Simulation summary

Ga5AlP6 (space group Cm, No. 8); PET-OMAD-S (machine-learned potential); volume: 20 Å³ per atom
MoRu (space group P-6m2, No. 187), uniaxially strained by +2% along [11-20], zero transverse strain; DFT-LDA; density of states within about 0.2 eV of the Fermi level: 0.950 states/eV per atom; mean Fermi velocity: 4.844 10⁵ m/s
Ag3NbS4 (space group P-43m); r2SCAN meta-GGA; calculated smallest direct gap: 2.157 eV
Ni3Si (space group Pm-3m, No. 221), +3.6% (111) biaxial strain; GFN1-xTB (tight binding); energy relative to the unstrained cell: 8.456 meV/atom; mean in-plane stress, positive in tension: 2.100 GPa
WMo3S6Se2 (space group Pm); r²SCAN+D3(BJ); volume: 19 Å³ per atom
ordered In0.25Ga0.75Sb (space group Pm, No. 6), uniaxially strained by -4.5% along [001], zero transverse strain; DFT (PBE); energy relative to the unstrained cell: 16.73 meV/atom; uniaxial stress, positive in tension: -3.833 GPa
W2Ni3B5 (space group Imm2, No. 44); DFT (PBE); volume: 10 Å³ per atom
CaBr2 (space group Pnnm, No. 58), at the lattice parameters of CaCl2; DFT-LDA; mean electron effective mass: 0.62 electron masses
Sr2RuNbO6 (space group I4/m), +0.75% biaxial strain in the (001) plane; DFT (PBEsol); density of states within about 0.2 eV of the Fermi level: 0.334 states/eV per atom; spin polarisation near the Fermi level: -69.56 %; largest spin moment on one atom: 0.748 μB; energy relative to the unstrained cell: 1.186 meV/atom; mean in-plane stress, positive in tension: 2.432 GPa
β-PtO2, +2.4% (001) biaxial strain; DFT (PBE) (remark: without LO-TO splitting); highest zone-center phonon frequency: 630 cm⁻¹ [experiment: unstrained PtO2 (α, P-3m1): highest zone-centre phonon 560 cm⁻¹ (Eg, highest of Raman-active modes only, Raman scattering)]
LaAuSb2 (space group P4/nmm, No. 129); DFT-LDA; volume: 25 Å³ per atom [experiment: volume 25.66 Å³/atom (diffraction)]
Sc3TiN4 (space group Pm-3m, No. 221), +1.5% equibiaxial strain in (110), other strain components zero; PET-OMAD-S (machine-learned potential); energy relative to the unstrained cell: 8.412 meV/atom; mean in-plane stress, positive in tension: 7.920 GPa
AsBiO4 (space group Cmcm, No. 63); CHGNet 0.3.0 (machine-learned potential); shear modulus (Hill average): 19.09 GPa; Young's modulus (Hill average): 49.93 GPa; Poisson's ratio (Hill average): 0.308; longitudinal speed of sound in a polycrystal: 3.405 km/s; transverse speed of sound in a polycrystal: 1.794 km/s; elastic Debye temperature: 235.8 K
Sn2HfTiO6 (space group Pmm2, No. 25), at the lattice parameters of Pb2HfTiO6; DFT (PBE); calculated smallest direct gap: 1.625 eV
In2GaSe2S (space group Cm, No. 8), +1.6% (100) biaxial strain; PBE+D3(BJ); calculated band gap: 0.6 eV
CsKTe (space group F-43m, No. 216), at the lattice parameters of CsKSe; PET-OMAD-S+D3(BJ) (machine-learned potential); shear modulus (Hill average): 1.69 GPa; Young's modulus (Hill average): 4.97 GPa; elastic constant C11: 34.51 GPa; elastic constant C12: 26.15 GPa; elastic constant C44: 0.82 GPa
InGaZnO4 (space group R3m); DFT (PBE); volume: 12 Å³ per atom
Cd3ZnF8, sheet; AM05 (remark: doubtful); hole mass (harmonic mean over directions): 5.334 m_e
Cd4N6ICl (space group C2); DFT (PBE); volume: 16 Å³ per atom
NaH2As3O9 (space group P-1, No. 2); r2SCAN meta-GGA; volume: 12 Å³ per atom [experiment: volume 11.56 Å³/atom (diffraction)]
ordered MoS0.5Se1.5, two-dimensional (2D) nanosheet; Stillinger-Weber (force field) (remark: without LO-TO splitting); highest zone-center phonon frequency: 468 cm⁻¹
Ga2AlAs3 (space group P3m1, No. 156); GFN1-xTB (tight binding); volume: 23 Å³ per atom
Li6VMn2F18 (space group P321, No. 150); r2SCAN meta-GGA; net magnetic moment: 0.3 μB per atom
ordered Ge0.4Si0.6 (space group R3m, No. 160), +2.4% shear, axes [11-20] and [0001]; DFT (PBE); energy relative to the unstrained cell: 2.027 meV/atom; shear stress: 1.252 GPa
PbTi2SnO6 (space group P4/mmm); DFT (PBEsol); lowest optical phonon at the zone centre (negative if imaginary): -176.0 cm⁻¹
Cu2PbO2 (space group C2/c, No. 15), -1.5% (010) biaxial strain; DFT (PBE); calculated band gap: 0.6 eV [experiment: unstrained Cu2PbO2 (C2/c): band gap 1.7 eV (powder, optical measurement)]
Ba2SrTi3O9 (space group Pm, No. 6); DFT (PBEsol); volume: 12 Å³ per atom
BiSb3Te6 (space group R3m), -4.5% biaxial strain in the (0001) plane; DFT-LDA; energy relative to the unstrained cell: 31.93 meV/atom; mean in-plane stress, positive in tension: -3.629 GPa
TaSbO5 (space group Amm2, No. 38); SevenNet-0 (machine-learned potential); volume: 14 Å³ per atom
Li3V3NbO8 (space group R-3m, No. 166); DFT (PBE) (remark: not the ground state); largest spin moment on one atom: 1.875 μB
CdFeO2 (space group P4/mmm, No. 123); DFT (PBEsol); density of states within about 0.2 eV of the Fermi level: 0.501 states/eV per atom; mean Fermi velocity: 3.608 10⁵ m/s; spin polarisation near the Fermi level: -63.84 %; largest spin moment on one atom: 2.705 μB
ordered Ge0.75Si0.25O2 (space group C2, No. 5); DFT (PBE); lowest optical phonon at the zone centre (negative if imaginary): 67.08 cm⁻¹; mean electronic relative permittivity: 2.709; long-wavelength refractive index (mean over directions): 1.646